DFT results

Al5N2P2As (R3m) (uniaxially strained by -1% along [1-100]) was studied in r²SCAN, where its volume equals 16.5 Å³/atom.
Within HSE06, BaInGeH (P3m1) is found to have a lattice constant a of 4.545 Å, a lattice constant c of 5.344 Å, a density of 5.658 g/cm³ and a mean distance to the nearest neighbour of 2.317 Å. In experiments on it, a = 4.535, c = 5.279 Å (powder neutron diffraction).